Crystal  Space group  System  Theory  V/N [A^3/atom]  expt.
As2Ni2Sr  I4/mmm  -  vdW-DF3-opt1  17.5  -
zinc-blende GaN  F-43m  -  MS-B86bl  11.6  GaN (P63mc): volume = 11.52 Å³/atom (diffraction)
Ti4Pt4Ge3Si  Amm2  -  PET-OMAD-S (machine-learned potential)  17.1  -
Ba4LuO10Y3  Cm  under biaxial strain of -3% in the (010) plane  DFT-r2SCAN  17.8  -
AgScZr2  Pmm2  -  SevenNet-l3i5 (machine-learned potential)  21.5  -
Nb2Ta3W  Cmmm  -  DFT-r2SCAN  17.6  -
C3TaTiW  R3  -  DFT-PBEsol  10.7  -
Ge6STe5  P-3m1  -  DFT-PBEsol  24.6  -
Cd2HgMgTe4  P-42m  P = 3 GPa  DFT (LDA)  31.6  -
AlCu5  P-62m  -  EAM (force field)  12.7  -
Au2PtZn  P4mm  -  PET-OMat-S (machine-learned potential)  16.3  -
LiS2Y  I41/amd  under biaxial strain of +0.8% in the (001) plane  DFT (LDA)  19.4  -
GaIn3Se6  R3  -  DFT-HSE06  24.6  -
CN3Nb2Ta2  Pmm2  -  vdW-DF-cx  10.9  -
Ca2CdNSn  P4/mmm  -  DFT-PBEsol  21.0  -
CsIrTe2  R-3m  +0.75% uniaxial strain along [0001]  DFT-r2SCAN  31.1  -